DFT results

Ba2LaIrO6 (C2/m), -1% (001) biaxial strain by PBEsol → net magnetic moment μ 0.2 Bohr magnetons per atom
VBAsO (P4/nmm) by vdW-DF-cx → net magnetic moment μ 0.7 Bohr magnetons per atom
MoTlOF2 (P4/mmm), P4/mmm ordered phase by PBEsol → net magnetic moment μ 0.0 Bohr magnetons per atom
TaRhCoZn (F-43m), +2.4% (110) biaxial strain by WC (remark: doubtful: the smearing may have much effect on the result) → net magnetic moment μ 0.0 Bohr magnetons per atom
Zr2Co3NiSi4 (P-4m2) by PBEsol+SOC → net magnetic moment μ 0.1 Bohr magnetons per atom
La2NiPtO6 (C2/m), 120° spiral spin structure by WC → net magnetic moment μ 0.0 Bohr magnetons per atom
FeSi-type manganese monosilicide by WC → net magnetic moment μ 0.5 Bohr magnetons per atom; vs measured: saturation moment per atom 0.2 μB (cubic B20, single crystal, SQUID magnetometry)
TiMnTe4 (C2/m), external pressure of 8 GPa by r²SCAN+SOC → net magnetic moment μ 0.6 Bohr magnetons per atom
ZrTaCoSi2 (I-4m2) by PBEsol+SOC → net magnetic moment μ 0.3 Bohr magnetons per atom
Co2Ga2Se5 (P-3m1) by rVV10 → net magnetic moment μ 0.2 Bohr magnetons per atom
MnCo2In (Fm-3m), lattice fixed to that of MnCo2Al by OFR2 → net magnetic moment μ 1.0 Bohr magnetons per atom
NbCo2Ge (Fm-3m) by rMGGAC → net magnetic moment μ 0.7 Bohr magnetons per atom